Calculations on CoRhBi2 in P-3m1 with OFR2 yield a volume of 19 Å^3/atom.
Calculations on LaPO4 in Pnma (NSP calculation) with r²SCAN+rVV10 yield a volume of 14 Å^3/atom. When LaPO4 (P21/c) is measured, the volume is 12.74 Å³/atom (diffraction).
Calculations on CuSi2 in Fm-3m with r²SCAN yield a volume of 15 Å^3/atom.
Calculations on CoPt2IrTe6 in P2/m with r²SCAN+rVV10 yield a volume of 23 Å^3/atom.
With r²SCAN+rVV10, we obtain for CsRbCu4F12 in I-4m2 a volume of 14 Å^3/atom.
With r²SCAN, we obtain for Zr2IrSn in Fm-3m a volume of 20 Å^3/atom.
With r²SCAN, we obtain for CoNi3Be4 in R3 a volume of 9 Å^3/atom.
Calculations on YSi5 in P-3m1 with r²SCAN yield a volume of 20 Å^3/atom.
With r²SCAN+rVV10, we obtain for FeCoRhSbAs4 in P1 a volume of 17 Å^3/atom.
Calculations on Gd2Zn2O5 in Pm with r²SCAN yield a volume of 13 Å^3/atom.
With r²SCAN+rVV10, we obtain for RuWO4N in P-1 a volume of 12 Å^3/atom.
Calculations on La2Mn3ZnGe4 in P-4m2 with r²SCAN yield a volume of 20 Å^3/atom.
Calculations on BaYAuSe3 in P21/m with r²SCAN+rVV10 yield a volume of 27 Å^3/atom.
Calculations on V5S6 in P6322 with r²SCAN yield a volume of 16 Å^3/atom.
With r²SCAN+rVV10, we obtain for SmBe2ScS5 in Cm a volume of 18 Å^3/atom.
With r²SCAN, we obtain for ZnGaN2 in P3m1 a volume of 12 Å^3/atom.